Within r²SCAN, tetragonal Ta2Ni4Al3Ge3 [No. 139] is found to have a formation energy of -0.27 eV per atom.

tetragonal Mg2Y [No. 139] was studied in OFR2, where its formation energy equals -0.07 eV per atom. In experiments on Mg2Y (P63/mmc), the formation enthalpy is -36.01 kJ/mol (calorimetry).

Within PET-OMat-S (machine-learned potential), tetragonal BaCuSn3 [No. 107] is found to have a formation energy of -0.40 eV per atom.

Within r2SCAN+SOC, tetragonal BaPtSn2Si [No. 107] is found to have a formation energy of -0.67 eV per atom.

cubic LiTaOsSn [No. 216] was studied in LDA, where its formation energy equals -0.33 eV per atom.

Within r²SCAN, monoclinic ZrTi3Au4Al4 [No. 12] is found to have a formation energy of -0.57 eV per atom.

BeCd4Te5 [I-4] was studied in PET-OMat-S (machine-learned potential), where its formation energy equals -0.43 eV per atom.

Within PET-OMat-S (machine-learned potential), tetragonal Ni6SiGa [No. 123] is found to have a formation energy of -0.37 eV per atom.

tetragonal HfRuIr6 [No. 123] was studied in MACE-MPA-0 (machine-learned potential), where its formation energy equals -0.37 eV per atom.

tetragonal Nb3Cr [No. 123] was studied in SevenNet-l3i5 (machine-learned potential), where its formation energy equals 0.07 eV per atom.

trigonal Ta2Te3Se [No. 164] was studied in rVV10, where its formation energy equals -0.35 eV per atom.

monoclinic Zr2SSe2Te [No. 6] was studied in HSE06+D3(BJ), where its formation energy equals -1.48 eV per atom.